HSE06 hybrid DFT gives TlI (P63/mmc) a calculated least direct gap of 2.67 eV. In the lab, TlI (Cmcm) shows a band gap of 2.79 eV.
r2SCAN meta-GGA predicts that copper(III) fluoride (Pm-3m) has a calculated least direct gap of 1.41 eV.
r2SCAN meta-GGA predicts that Rb2KInF6 (Cc) has a calculated least direct gap of 6.17 eV.
HSE06 hybrid DFT gives Hf2Co2SbAs (I-42d) a calculated least direct gap of 1.59 eV.
HSE06 hybrid DFT gives AgYTe2 (P3m1) a calculated least direct gap of 2.41 eV.
HSE06 hybrid DFT gives ε-VO(PO4) (Cc) a calculated least direct gap of 3.34 eV.
HSE06 hybrid DFT gives Rb2Hg3Se4 (Ibam) a calculated least direct gap of 2.21 eV.
r²SCAN+U predicts that NaFe2F6 (P-31c) has a calculated least direct gap of 1.01 eV.
r²SCAN+U gives Ca2VTcO6 (P2_1/c) a calculated least direct gap of 0.87 eV.
HSE06 hybrid DFT predicts that stannite Cu2HgSiTe4 (I-42m) has a calculated least direct gap of 0.88 eV.
HSE06 hybrid DFT gives rubidium indium diselenide (I-42d) a calculated least direct gap of 2.18 eV.
r²SCAN+U gives K2NiF5 (Cmc2_1) a calculated least direct gap of 1.18 eV.
HSE06 hybrid DFT predicts that NaCu2VSe4 (P1) has a calculated least direct gap of 1.60 eV.
r²SCANh gives MoP2O8 (C2) a calculated least direct gap of 4.46 eV and a density of 3.44 g/cm³.
HSE06 hybrid DFT gives RbLuTe2 (P6_3/mmc) a calculated least direct gap of 2.52 eV.
HSE06 hybrid DFT predicts that TlPbLaSe6 (I422) has a calculated least direct gap of 1.85 eV.
r²SCANh gives Ra2BaWO6 (Fm-3m) a calculated least direct gap of 3.96 eV and a density of 8.20 g/cm³.
HSE06+D3 gives KO2H3 (P2_1/c) a calculated least direct gap of 6.43 eV and a density of 2.03 g/cm³.
r²SCAN+rVV10 predicts that CsMnAs (P4/nmm) has a calculated least direct gap of 1.02 eV.
HSEsol predicts that Cs2KSb (F-43m) has a calculated least direct gap of 1.78 eV, a density of 4.15 g/cm³ and an energy above competing phases of 22 meV/atom.
HSE06 hybrid DFT gives KAsSe2 (Cc) a calculated least direct gap of 2.39 eV.
HSE06 hybrid DFT gives SrMgC4 (P4_2/nnm) a calculated least direct gap of 4.55 eV.
HSE06 hybrid DFT predicts that cesium tetraiodoaluminate (I-4) has a calculated least direct gap of 4.83 eV.
r2SCAN meta-GGA gives sodium aurate (C2/m) a calculated least direct gap of 2.01 eV.
HSE06 hybrid DFT predicts that LuAgOSe (P4/nmm) has a calculated least direct gap of 1.90 eV.
r²SCAN+rVV10 gives Eu2P2O7 (C2/m) a calculated least direct gap of 0.47 eV.
HSE06 hybrid DFT predicts that hafnium selenite (P-3) has a calculated least direct gap of 5.77 eV.
HSE06 hybrid DFT predicts that BaLa2S4 (I-42d) has a calculated least direct gap of 3.06 eV.
HSE06 hybrid DFT predicts that KCu3S2 (C2/m) has a calculated least direct gap of 1.59 eV, a density of 4.43 g/cm³ and an energy above competing phases of 45 meV/atom. Measurements on it find a band gap of 1.46 eV (powder, UV-vis absorption) and a density of 4.46 g/cm³ (CsAg3S2 type, X-ray density, X-ray diffraction).
HSE06 hybrid DFT gives Na3AlP2 (Ibam) a calculated least direct gap of 2.34 eV.
HSE06 hybrid DFT predicts that Sr2(PO4)F (I-42d) has a calculated least direct gap of 6.77 eV.
HSE06 hybrid DFT gives Cu3PS4 (Pmn21) a calculated least direct gap of 2.42 eV.